DFT results

## VCl3 in R-3
r²SCAN-L results
formation energy per atom: -1.54 eV/atom
experiment: formation enthalpy -138 kcal/mol (298 K)

## 3C-gallium phosphide
r²SCAN0 results
mean atomic volume: 20.1 Å³ per atom
experiment: volume 20.24 Å³/atom (diffraction)

## Hf2Au in I4/mmm
revPBE results
formation energy per atom: -0.43 eV/atom

## cubic lanthanum oxide in No. 206
revPBE+D3 results
formation energy per atom: -3.40 eV/atom
experiment: La2O3 (P-3m1): formation enthalpy -1794.1 kJ/mol (298 K)

## thio-LISICON Li$_4$GeS$_4$, based on the r2SCAN crystal structure
HISS results
calculated direct band gap: 4.14 eV
experiment: band gap 4.13 eV (orthorhombic)

## α-tin monosulfide
vdW-DF2 results
unit-cell parameter a: 12.113 Å
length of lattice vector b: 4.129 Å
unit-cell parameter c: 4.741 Å
experiment: a = 11.201, b = 3.988, c = 4.332 Å (powder XRD, on the paper's own axes)

## monticellite (calcium magnesium orthosilicate) in No. 62
HSEsol results
bulk modulus K: 114 GPa
experiment: bulk modulus 113 GPa (monticellite, single crystal, pressure derivative assumed 4, static compression XRD)

## K$_2$EuGeSe$_5$ in No. 14
HSE06+D3 results
formation energy per atom: -1.21 eV/atom